Simulation summary

## I2N2ThZr (space group P4mm)
rev-vdW-DF2 results
mass per unit volume: 6.976 g/cm³
mean nearest-neighbor separation: 2.618 Å
mean Th–neighbor distance (4 nearest neighbors): 2.307 Å
mean Zr–neighbor distance (4 nearest neighbors): 2.177 Å

## (010)-oriented HfNbNiSi2 surface (space group C2/m), 3.8 Å thick film
r2SCAN+rVV10 results
D(E) averaged from about 0.2 eV below to about 0.2 eV above EF: 0.495 states/eV per atom

## (10-11)-oriented AuIn4Ni2 surface (space group R-3m), 10.7 Å thick film
r2SCAN meta-GGA results
mean nearest-neighbor separation: 2.608 Å
vertical distance between the film's topmost and bottommost nuclei: 9.346 Å
shortest interatomic distance: 2.577 Å

## FePt2W (space group P4/mmm), W-site Mo, 1-in-8 replacement
DFT (PBEsol) results
D(E) averaged from about 0.4 eV below to about 0.4 eV above EF: 0.695 states/eV per atom
spin polarization near EF: -29.04 %
net μ_spin per cell: 26.46 μB
largest on-site spin moment: 2.962 μB

## (100)-oriented GeSSeSn surface (space group Pmmn), 8.0 Å thick film
DFT (PBEsol) results
mean nearest-neighbor separation: 2.518 Å
vertical distance between the film's topmost and bottommost nuclei: 6.208 Å
shortest interatomic distance: 2.420 Å

## Zr10Ga6N (space group P-31m), (10-11) surface, 8.7 Å film
r2SCAN meta-GGA results
electron work function: 3.46 eV

## Ti3Rh3Pt3Cu2Pd (space group P-1)
PET-OMat-S (machine-learned potential) results
transverse sound velocity vt of the polycrystalline aggregate: 2.851 km/s
ΘD (elastic): 389.5 K

## BaBiHgK (space group F-43m)
r2SCAN meta-GGA results
cell volume per atom: 37.2 Å³ per atom

## Cl6Li2Os (space group R-3), atomically thin sheet, 1L
HSE06 hybrid DFT results
remark: doubtful
electron affinity (EA): 5.77 eV

## (001)-oriented C2HfN3Ti4 surface (space group C2/m), 9.7 Å thick film
PET-OMAD-S (machine-learned potential) results
surface energy per unit area: 2.76 J m-2

## B2Eu3O6 (space group R-3c), B-site Si, 1-in-8 replacement
DFT (PBEsol) results
lattice constant a: 8.953 Å
lattice parameter c: 12.11 Å
average nearest-neighbor distance at the 3-coordinate dopant site: 1.688 Å
atomic volume change ΔΩ/Ω0: -0.939 %

## Ru5Ir6Co (space group Immm)
r2SCAN meta-GGA results
D(E) averaged from about 0.4 eV below to about 0.4 eV above EF: 0.919 states/eV per atom
spin polarization near EF: -6.77 %
largest on-site spin moment: 1.919 μB

## MgPtSn (space group P-62m), (10-10) surface, 10.7 Å film
r2SCAN meta-GGA results
mean nearest-neighbor separation: 2.722 Å
vertical distance between the film's topmost and bottommost nuclei: 9.594 Å
shortest interatomic distance: 2.576 Å

## InO8V2Y (space group I-4m2)
PET-MAD-S 1.6 (machine-learned potential) results
remark: doubtful: the cell is unstable against strain in DFT
elastic modulus C44: 13.56 GPa
Poisson's ratio from the Hill-averaged bulk and shear moduli: 0.392
longitudinal wave speed cL in a polycrystal: 6.394 km/s
transverse sound velocity vt of the polycrystalline aggregate: 2.694 km/s
ΘD (elastic): 388.2 K

## Ga2Al3N2P3 (space group P1), Si substituting for Al (site 2 of 3), 1 in 9
HSE06 hybrid DFT results
calculated widest DOS gap near the Fermi level EF: 0.498 eV
calculated electronic gap between occupied and empty levels: 0.000 eV

## Cu2KNaTe2 (space group P-3m1), Te-site Sb, 1-in-8 replacement
r2SCAN meta-GGA results
lattice constant a: 4.395 Å
lattice parameter c: 9.435 Å
average nearest-neighbor distance at the 3-coordinate dopant site: 2.501 Å
atomic volume change ΔΩ/Ω0: 0.690 %

## weberite-type La3NbO7 (space group Pnma)
DFT (PBEsol) results
lattice constant a: 7.709 Å
b lattice parameter: 11.08 Å
lattice parameter c: 7.622 Å
measured: a = 7.747, b = 11.149, c = 7.611 Å (diffraction, on the paper's own axes)

## (10-11)-oriented In4PdPt2 surface (space group R-3m), 3.6 Å thick film
HISS results
electron work function: 4.00 eV

## Hf5S7Se3, atomically thin sheet
HSE06 hybrid DFT results
electron affinity (EA): 4.82 eV

## (0001)-oriented Ga8Ni6Zn surface (space group R-3), 9.7 Å thick film
MACE-MPA-0 (machine-learned potential) results
surface energy per unit area: 1.27 J m-2

## SiTiZr, thin film exposing the (001) face, around 7 Å in thickness, indices relative to the ordered structure's axes, outermost Zr exchanged for Nb
r2SCAN meta-GGA results
D(E) averaged from about 0.2 eV below to about 0.2 eV above EF: 0.846 states/eV per atom

## BBa2Ge2Ir2 (space group C2/m)
HSE12s results
D(E) averaged from about 0.2 eV below to about 0.2 eV above EF: 0.288 states/eV per atom

## Cu2InMg, thin film exposing the (110) face, ca. 11 Å thick, outermost copper exchanged for gold
DFT (PBEsol) results
electron work function: 4.20 eV

## (100)-oriented AuBr6Cs2Cu surface (space group I4/mmm), 3.8 Å thick film
DFT (PBEsol) results
surface energy per unit area: 0.16 J m-2